First-principles data

* K4InBrCl4 in Cm, +2.4% biaxial strain in the (001) plane: r²SCAN volume per atom 33 Å³/atom
* NaLa₂TlSe₃S in C2/m, #12, C2/m site ordering, fraction of unlike pairs = 42%: PBEsol volume per atom 29 Å³/atom
* C₆H₄BBrO₂ in C2/c, #15, biaxial ε∥ = -1.5%, (001) plane: r²SCAN+D3(BJ) volume per atom 11 Å³/atom [measured: unstrained C6H4BBrO2 (C2/c): volume 12.09 Å³/atom (120 K, diffraction)]
* KVHFBr₂ in Pmmm, #47: SevenNet-0 (machine-learned potential) volume per atom 23 Å³/atom
* Pd₂AlSn in P2₁/c, #14, -0.8% strain applied along the [001] axis: HSE06 volume per atom 17 Å³/atom
* FeCoPd₆ in P4/mmm, #123, at 5 gigapascals: EAM (force field) volume per atom 14 Å³/atom
* BaZnPbGa₂ in Imm2, #44: PBEsol volume per atom 24 Å³/atom
* MgLu₂B₆ in P6/mmm, #191, P6/mmm site ordering, fraction of unlike pairs = 33%: r²SCAN volume per atom 11 Å³/atom
* W4Se5Te3 in Cm, +3.6% uniaxial strain along [010]: rev-vdW-DF2 volume per atom 23 Å³/atom
* Cd₂ZnSSe₂ in Cmc2₁, #36: r²SCAN volume per atom 25 Å³/atom
* Ti3Cu4 in I4/mmm, +0.75% uniaxial strain along [110]: EAM (force field) volume per atom 14 Å³/atom [measured: unstrained Ti3Cu4 (I4/mmm): volume 13.86 Å³/atom (diffraction)]
* arsenopyrite-type rhodium diantimonide, +1.2% strain applied along the [100] axis: PET-MAD-S 1.6 (machine-learned potential) volume per atom 22 Å³/atom [measured: unstrained RhSb2 (P21/c): volume 21.58 Å³/atom (diffraction)]